{"compound": "Ag3V4O12", "space_group": "P1", "method": "DFT-HSE06", "theoretical band gap [eV]": 0.81}
{"compound": "ZnPSeS2", "space_group": "C2/m", "method": "evGW0", "theoretical band gap [eV]": 3.23}
{"compound": "Sn8BePb7Te16", "space_group": "Cm", "method": "HSEsol", "theoretical band gap [eV]": 0.23}
{"compound": "LuNaS2", "space_group": "R-3m", "method": "an optimally tuned hybrid with spin-orbit coupling", "theoretical band gap [eV]": 4.00}
{"compound": "C2H6O2Se", "space_group": "C2/c", "method": "r2SCAN+rVV10", "theoretical band gap [eV]": 4.96}
{"compound": "Cr3RbO8", "space_group": "C2/m", "method": "DFT-HSE06", "theoretical band gap [eV]": 3.08}
{"compound": "AlGaZnSe4", "space_group": "I-4", "method": "an optimally tuned hybrid with spin-orbit coupling", "theoretical band gap [eV]": 3.42}
{"compound": "Pb3SrS4", "space_group": "Pm-3m", "method": "DFT-HSE06", "theoretical band gap [eV]": 0.90}
{"compound": "wurtzite AlAs", "experiment": "AlAs (phase not stated): band gap = 2.2 eV (at 0 or 4 K)", "method": "r2SCAN+rVV10", "theoretical band gap [eV]": 2.09}
{"compound": "Ag23CuP8O32", "space_group": "I-4", "method": "r2SCANh", "theoretical band gap [eV]": 0.50}
{"compound": "As2SeS2", "space_group": "R-3m", "experiment": "As2SeS2 (amorphous): optical gap = 1.79 eV (298 K, glass; edge at 15% transmission, 0.178 cm thick (absorption about 8 cm-1), optical transmission)", "method": "DFT-HSE06", "theoretical band gap [eV]": 1.16}
{"compound": "ZnY3N", "space_group": "Pm-3m", "method": "DFT-r2SCAN", "theoretical band gap [eV]": 0.00}
{"compound": "Lu4Ba3O9", "space_group": "R3", "experiment": "band gap = 5.64 eV (powder, diffuse reflectance)", "method": "an optimally tuned hybrid with spin-orbit coupling", "theoretical band gap [eV]": 5.78}
{"compound": "FeCuBi2O6", "space_group": "R3", "method": "r2SCAN+U", "theoretical band gap [eV]": 0.53}
{"compound": "Mn4SiP", "space_group": "Pnma", "method": "DFT-r2SCAN", "theoretical band gap [eV]": 0.00}
{"compound": "MgCdSe2", "space_group": "P-4m2", "method": "DFT-HSE06", "theoretical band gap [eV]": 2.45}